Computed values

formula; space group; case; observed; method; result
hexagonal Fe6Ge2B; P-62m, No. 189; -; -; r2SCAN; bulk modulus 180 GPa
Rb3AsTeSeS2; P21/c; -; -; HSE06; calculated band gap 2.52 eV
monoclinic MnWO4(SeO3); P2_1/c, No. 14; -; -; r²SCAN+U+rVV10; formation energy -1.63 eV per atom
monoclinic AlPO4; P2_1, No. 4; -; -; the RPA on two polymorphs; "correction by the RPA to the energy above the start 0.0 meV per atom; energy above the start by the RPA 0.0 meV per atom; lowering by the RPA of the energy above the start 0.0 meV per atom"
RbAgSnBi2; Pmc21; -; -; r2SCAN; magnetic moment 0.00 μB per atom
monoclinic Cu3MoO3 (copper molybdenum oxide); C2/m, No. 12; -; -; r2SCAN; "density 6.18 g/cm³; energy above competing phases 53 meV/atom; cohesive energy 4.83 eV/atom; states at Fermi level 0.17 per eV per atom"
rhombohedral Cr3Co7Ga6 intermetallic; R-3m, No. 166; -; -; r2SCAN; calculated band gap 0.00 eV
GdNbSiN4; Cc; -; -; r2SCAN; calculated least direct gap 2.48 eV
Ni9Rh4In3; P-43m; (211) surface; -; r2SCAN; surface energy 1.76 J/m²
orthorhombic NiCr2ZrO6 (nickel chromium zirconium oxide); Ibca, No. 73; -; -; r²SCAN+U; "density 5.37 g/cm³; energy above competing phases 91 meV/atom"
monoclinic GaAsO4; P2_1/c, No. 14; -; -; r²SCAN+rVV10; calculated band gap 1.96 eV
Ir2OsO6; Pnnm; -; -; r2SCAN; "shear modulus 111 GPa; Young's modulus 295 GPa"
TiMn2C2; R-3m; -; -; r2SCAN; magnetic moment 0.88 μB per atom
hexagonal SrMnO3 (strontium manganese oxide); P6_3/mmc, No. 194; -; SrMnO3 (Pm-3m): ordered moment = 2.6 μB (for Mn, 77 K, neutron diffraction); r²SCAN+U; "largest atomic moment 2.51 μB; magnetisation 0.00 T; lead of parallel spins over the best other order -68 meV per magnetic atom"
tetragonal Ta3W intermetallic; P4/mmm, No. 123; (103) surface; -; r2SCAN; surface energy 2.92 J/m²
monoclinic Li3Te2 (lithium telluride); C2/m, No. 12; -; -; r2SCAN; magnetic moment 0.00 μB per atom
hexagonal ScMoN2 (scandium molybdenum nitride); P6_3/mmc, No. 194; -; -; r2SCAN; volume 10.4 Å³ per atom
cubic Mn3AlN (manganese aluminum nitride); Pm-3m, No. 221; -; -; r2SCAN; "density 5.62 g/cm³; energy above competing phases 236 meV/atom; cohesive energy 4.03 eV/atom; states at Fermi level 0.23 per eV per atom"
tetragonal GaMoO4 (gallium molybdenum oxide); I4_1md, No. 109; -; -; r²SCAN+U; formation energy -2.03 eV per atom
AlP3O6N2; C2; -; -; r²SCAN+rVV10; volume 12.6 Å³ per atom
monoclinic Mn5S8 (manganese sulfide); C2/m, No. 12; -; -; r²SCAN+rVV10; "density 3.81 g/cm³; energy above competing phases 25 meV/atom; cohesive energy 4.09 eV/atom; states at Fermi level 0.36 per eV per atom"
orthorhombic LaMnF6 (lanthanum manganese fluoride); Pnma, No. 62; -; -; r²SCAN+U; "density 4.82 g/cm³; energy above competing phases 45 meV/atom"
tetragonal GaTaO4 (gallium tantalum oxide); I4_1/a, No. 88; -; -; PBEsol; bulk modulus 249 GPa
Nd2Tb4O9; C2/m; -; -; r2SCAN; formation energy -3.76 eV per atom